Calculated properties

PW91 predicts that monoclinic InGaAl2O6 (Cm) (remark: doubtful: the cell and its end members may not have kept one structure) has an energy of mixing from GaAlO3 and InAlO3 in the Cm structure of -20.13 meV/atom.

hybrid DFT (HSE06) predicts that the neutral S vacancy (V_{S}) (site 1 of 5) in trigonal Sn4S5Se3 (P3m1) (36 atoms/cell) has a computed widest gap near the Fermi level of 1.286 eV and a computed gap between filled and empty levels of 1.286 eV. Experiment gives undoped SnS1.25Se0.75 (alloy, P-3m1) an optical gap of 1.71 eV (300 K, piezoreflectance).

vdW-DF-C09 gives a (11-20) slab of hexagonal NaSnN (P63mc) (5.0 Å slab) a computed smallest direct gap of 0.991 eV.

DFT (PBEsol) gives a (110) film of ZrC (about 8 Å thick, with Ti for the outermost Zr) a work function of 4.1 eV.

WC predicts that LaYScTl9 (P3m1) (remark: doubtful: it includes the strain energy of another functional's geometry) has an energy of formation of -0.3 eV per atom.

MACE-MPA-0 (machine-learned potential) predicts that cubic Ce3ZrO8 (Pm-3m) has an elastic Debye temperature of 437.7 K.

DFT (PBE) predicts that cubic CsK3Br4 (Im-3m) has a longitudinal speed of sound in a polycrystal of 2.707 km/s, a transverse speed of sound in a polycrystal of 1.475 km/s and an elastic Debye temperature of 148.6 K.

r2SCAN+D3(BJ) gives a 2D sheet of rhombohedral BiSbSe2Te (R3m) (2 monolayers) a mean distance to the nearest neighbour of 2.898 Å, a height between the outermost atoms of 17.12 Å and a mean spacing of the layers of 9.919 Å.

DFT (LDA) predicts that a (11-20) slab of trigonal ScInN2 (P3m1) (3.5 Å slab) has an ionization potential of 4.6 eV.

revPBE predicts that a (110) slab of orthorhombic LaSO (Cmce) (10.9 Å slab) has a computed smallest direct gap of 2.049 eV.

DFT (PBEsol) predicts that monoclinic Ge2Hf3SiN8 (Pm) has a mean electron mass of 0.42 electron masses.

PBE+D3 gives a neutral H interstitial (H_{i}) in trigonal MgZn5Se3Te3 (P3m1) (36-atom host supercell, chemical potentials taken from the elemental phases) (remark: doubtful: it includes the strain energy of another functional's geometry) a defect formation energy of 0.9 eV.

revPBE gives a (11-20) slab of hexagonal VSnH (P-6m2) (4.9 Å slab) (remark: doubtful: it includes the strain energy of another functional's geometry) a surface energy of 1.1 J/m².

DFT (LDA) predicts that orthorhombic CdSn3O4 (Amm2) has a volume of 17 Å³ per atom.

SCAN predicts that tetragonal Ca2SeO (P4/mmm) has a volume of 21 Å³ per atom.

DFT (PBE) predicts that the (111) surface of Pt (Fm-3m) (20.6 Å film) has a surface energy of 1.6 J/m². In experiments on Pt (Fm-3m), the mean surface energy is 2.28 J/m² (at the melting point).

DFT (PBEsol) gives Ge substituting for Sb (site 2 of 4) in In2Ga3AlSb6 (Pmm2) (1 in 12) (remark: doubtful) a substitution energy of 0.5 eV.

DFT (r2SCAN) gives rhombohedral MgPb (R-3m) a density of states at the Fermi level of 0.265 states/eV per atom and a mean Fermi velocity of 13.96 10⁵ m/s.

DFT (PBE) predicts that the (110) surface of SrCO3 (Pnma) (5.6 Å film) has an electron affinity of 2.3 eV.

DFT (PBEsol) gives orthorhombic Hf3SiO8 (Immm) an energy of mixing from SiO2 and HfO2 in the P42/mnm structure of 100.5 meV/atom.

PBE+D3(BJ) predicts that InAl3As2P2 (C2) has a volume of 23 Å³ per atom.

DFT (PBE) gives Na3AgGe2S6 (P1) a volume of 25 Å³ per atom.

DFT (PBEsol) predicts that a Br dopant on a S site (Br_{S}) in a sheet of Al2SeS (1-in-8 replacement) has a lattice constant a of 3.654 Å, a lattice constant b of 6.265 Å, a height between the outermost atoms of 5.077 Å, a mean distance from the doped site to its 3 nearest neighbours of 2.621 Å and a change in area per atom of 0.506 %.

DFT (PBE) gives rhombohedral Al2NP (R-3m) a density of states within about 0.2 eV of the Fermi level of 0.200 states/eV per atom and a mean Fermi velocity of 8.054 10⁵ m/s.

DFT (PBE) gives substitutional Pd (Pd_{Au}) in Au (1-in-27 replacement) (remark: doubtful) a density of states within about 0.4 eV of the Fermi level of 0.371 states/eV per atom.

DFT (PBEsol) gives the (110) surface of chalcopyrite BeSnAs2 (I-42d) (7.9 Å film) a surface energy of 0.8 J/m².

DFT (PBE) predicts that MoW2Fe3Ge2 (Pmmm) has a volume of 14 Å³ per atom.

WC predicts that a (001) slab of B20 MnSi (P213) (6.7 Å slab) has a net moment of 0.9 μB per atom.

DFT (r2SCAN) gives trigonal Sn2SiGe3 (P3m1) a density of states within about 0.4 eV of the Fermi level of 0.054 states/eV per atom.

DFT (r2SCAN) predicts that the (110) surface of Co2PdNi2 (I4mm) (3.5 Å film) (remark: doubtful: it includes the strain energy of another functional's geometry) has a surface energy of 2.1 J/m².

DFT (PBE) predicts that a (110) slab of cubic InN (F-43m) (7.1 Å slab) has an ionization potential of 5.2 eV.

DFT (PBE) gives a (111) slab of Ge (film thickness: 16.6 Å, termination: H) an electron affinity of 4.2 eV.